We ran r2SCAN+U on Fe3MnO5 (Cmcm) and found that its maximum phonon frequency ω_max at the Gamma point (no NAC) is 634 cm⁻¹, its strongest IR peak intensity normalized to the sum of all IR intensities is 23 %, its integrated molar absorption coefficient of the strongest IR line is 1780 km/mol per formula unit, its summed intensity of all IR-active modes per unit volume is 85.60 km/mol per Å³ and its position of the strongest IR band is 299 cm⁻¹.

When BaSb3 (C2/m) is calculated with r²SCAN, the maximum phonon frequency ω_max at the Gamma point (no NAC) is 166 cm⁻¹, the frequency of the lowest-lying optical mode is 34 cm⁻¹ and the ν(Ba) for oscillation in unison with its own images is 78.6 cm⁻¹.

When Dy2O2Pb (I4/mmm) is calculated with r²SCAN, the maximum phonon frequency ω_max at the Gamma point (no NAC) is 563 cm⁻¹, the scattering efficiency S of the strongest band at Raman shifts from 700 to 1400 cm⁻¹ is 0.0 10⁻⁹ per cm and steradian and the total Raman scattering efficiency in the 700–1400 cm⁻¹ range (excluding LO modes) is 0.0 10⁻⁹ per cm and steradian.

In experiments on Bi2MoO6 (gamma, Pca21), the highest zone-centre phonon is 853 cm⁻¹ (powder, Raman). When Bi2MoO6 (Cmce) is calculated with r²SCAN, the maximum phonon frequency ω_max at the Gamma point (no NAC) is 921 cm⁻¹.